First-principles data

## Mg<sub>2</sub>Ga<sub>5</sub> (I4/mmm, tetragonal)
DFT-r2SCAN results
bulk resistivity at room temperature: 17 μΩ·cm

## monoclinic Gd<sub>2</sub>MoO<sub>6</sub>
Meep, on r2SCAN+U with the gap of HSE06 results
extinction ratio of the wire-grid polariser at a wavelength of 365 nm: 0.1 dB
transmission of the wire grid at 365 nm: 96 %

## B3 BeSe
DFT-r2SCAN results
V/N: 17 Å³/atom

## PbSiO<sub>3</sub> (R-3, rhombohedral)
HSE06+D3 results
V/N: 14 Å³/atom
experimental value: PbSiO3 (P2/c): volume = 14.93 Å³/atom (diffraction)

## BiSb2Se3 (P-3m1)
r2SCAN+rVV10 results
net spin moment: 0.0 Bohr magnetons per atom

## Li5H4 (P-3m1)
r2SCAN+rVV10 results
net spin moment: 0.0 Bohr magnetons per atom

## Mn<sub>4</sub>RhS<sub>8</sub> (R3m, rhombohedral)
DFT-r2SCAN results
E<sub>f</sub>: -0.8 eV per atom

## CaAl<sub>4</sub>O<sub>7</sub> (Pnma, orthorhombic)
DFT-r2SCAN results
net spin moment: 0.0 Bohr magnetons per atom

## CaMg<sub>2</sub>As<sub>2</sub> (P-3m1, trigonal), (10-12) slab
r2SCAN+rVV10 results
surface energy σ: 0.9 J m-2

## Tl<sub>4</sub>ThSe<sub>4</sub> (C2/m, monoclinic)
HSE06+D3 results
calculated direct band gap: 1.93 eV
volumetric mass density: 8.48 g cm⁻³
energy relative to competing phases: -16 meV/atom

## TaVO4 (I41md)
DFT-r2SCAN results
V/N: 11 Å³/atom

## Ga<sub>2</sub>O<sub>3</sub> (Pbcn, orthorhombic)
DFT-r2SCAN results
net spin moment: 0.0 Bohr magnetons per atom

## Pr<sub>2</sub>SeS<sub>2</sub> (P-3m1, trigonal), (01-13) slab
DFT-r2SCAN results
surface energy σ: 0.6 J m-2

## TaTeS (P2<sub>1</sub>/m, monoclinic)
r2SCAN+rVV10 results
volumetric mass density: 8.08 g cm⁻³
energy relative to competing phases: 59 meV/atom
atomisation energy per atom: 5.43 eV per atom
total density of states (TDOS) at E<sub>F</sub>: 0.41 per eV per atom

## BiPtTe (Pmn2<sub>1</sub>, orthorhombic)
r2SCAN with spin-orbit coupling results
r2SCAN average energy separation of spin-split bands at the Fermi level: 89 meV

## A15 V<sub>3</sub>Ir (Pm-3n, cubic), (221) slab
DFT-r2SCAN results
surface energy σ: 3.5 J m-2

## BiCo<sub>2</sub>O<sub>6</sub> (P-31m, trigonal), wavelength: 633, thickness: 10
DFT-r2SCAN results
smallest principal value of ħω_p: 1.71 eV
ratio of the two largest principal plasma energies (smaller/larger): 0.61
R(633 nm): 21 %
−ε′/ε″ (633 nm): 0.00
L* value: 56
redness (a*): -4

## MoNiB<sub>2</sub> (Pnma, orthorhombic), (210) slab, spin-paired calculation
DFT-r2SCAN results
workfunction: 5.1 eV

## KRh<sub>6</sub>B<sub>4</sub> (P6/mmm, hexagonal)
DFT-r2SCAN results
E<sub>f</sub>: -0.2 eV per atom

## NbFeSi (Pnma, orthorhombic)
r2SCAN+rVV10 results
ratio of the two largest principal plasma energies (smaller/larger): 0.98
solar absorption efficiency of a flat surface: 44 %
T<sub>vis</sub> (daylight, 10 nm thick film): 22 %
−ε′/ε″ (633 nm): 0.00
R(633 nm): 53 %
difference in reflectivity between polarization directions at a wavelength of 633 nm: 6 points

## CuGa<sub>2</sub>Te<sub>4</sub> (I-42m, tetragonal)
the bands' velocities (r2SCAN, with PBEsol's spin-orbit correction) results
plasma energy ħω_p calculated with r2SCAN, including any SOC shift: 2.65 eV

## MgZnS<sub>2</sub> (I-42d, tetragonal)
r2SCAN+rVV10, without spin-orbit coupling, averaged at 300 K, over all directions results
⟨m<sub>h</sub>*⟩: 1.12 mₑ

## stannite Cu<sub>2</sub>BeSnS<sub>4</sub>
AMSET without the carriers' screening of phonons (r2SCAN's bands fitted to HSE06's, with spin-orbit coupling) results
hole mobility at 600 K (AMSET): 30 cm²/Vs
AMSET power factor S²σ at optimal hole doping at 600 K: 20.7 μW/(cm K²)
p-type Seebeck coefficient S (10¹⁹ cm⁻³, 600 K, AMSET): 433 uV/K
ZT_max (p-type, T = 600 K, κ<sub>ph</sub> assumed): 0.75
second-best-axis μ<sub>p</sub> at 600 K computed with AMSET: 31 cm²/Vs
inverse hole lifetime due to polar phonons in the impurity-free crystal at 600 K: 69.1 per ps

## Nb<sub>2</sub>CAs MAX phase (P6<sub>3</sub>/mmc, hexagonal)
r2SCAN+rVV10 results
volumetric mass density: 7.93 g cm⁻³
energy relative to competing phases: -7 meV/atom
atomisation energy per atom: 6.86 eV per atom
total density of states (TDOS) at E<sub>F</sub>: 0.33 per eV per atom
experimental value: density = 8.025 g/cm³ (theoretical density from lattice parameters)

## ZrSi2O6 (C2/c)
Boltzmann equation in r2SCAN results
r2SCAN BTE coherent share of κ<sub>lat</sub> at 300 K: 3.77 %
r2SCAN anisotropy ratio (max/min) of the lattice thermal conductivity κ<sub>L</sub> at 300 K: 1.64
smallest principal value of the lattice thermal conductivity tensor at 300 K calculated with the r²SCAN functional: 7.28 W/(m·K)
mode-averaged phonon linewidth normalized by frequency at 300 K with the r2SCAN meta-GGA: 1.2 %
Tr(κ<sub>L</sub>)/3 at 300 K from DFT (r2SCAN) and the Boltzmann transport equation: 9.09 W/(m·K)

## Sc<sub>6</sub>TeO<sub>12</sub> (R-3, rhombohedral), temperature: 300
DFT-HSE06 results
κ<sub>L</sub> along the highest-κ<sub>L</sub> direction (BTE, HSE06, 300 K): 9.52 W/(m·K)
average lattice thermal conductivity without isotope scattering at 300 K from the Boltzmann transport equation using HSE06: 7.96 W/(m·K)
Γ<sub>4ph</sub>/Γ<sub>total</sub> of heat-carrying modes (300 K, BTE, HSE06): 12.0 %
MFP below which phonons contribute 50% of κ<sub>lat</sub> at 300 K (HSE06, BTE): 55.7 nm
BTE-calculated a-axis lattice thermal conductivity κ<sub>L</sub> at T = 300 K at the HSE06 level: 7.16 W/(m·K)
HSE06-BTE κ<sub>l</sub> ∥ b at 300 K: 7.16 W/(m·K)

## ZnFeGe<sub>2</sub>O<sub>6</sub> (C2/c, monoclinic)
r2SCAN+U results
volumetric mass density: 5.32 g cm⁻³
energy relative to competing phases: 26 meV/atom

## Na<sub>4</sub>PbBi<sub>3</sub> (Pmma, orthorhombic), (120) slab
r2SCAN+rVV10 results
remark: perhaps lowered by a distortion
surface energy σ: 0.5 J m-2

## ZnPt<sub>3</sub>O<sub>6</sub> (Cmmm, orthorhombic)
r2SCAN+U results
V/N: 11 Å³/atom

## NaSH (P2<sub>1</sub>/m, monoclinic)
DFT-r2SCAN results
bulk elastic modulus: 23 GPa

## CrPS<sub>3</sub> (C2/m, monoclinic)
DFT-HSE06 results
calculated bandgap energy: 0.7 eV

## Ge<sub>2</sub>Te<sub>3</sub> (P-31m, trigonal)
DFT-HSE06 results
V/N: 31 Å³/atom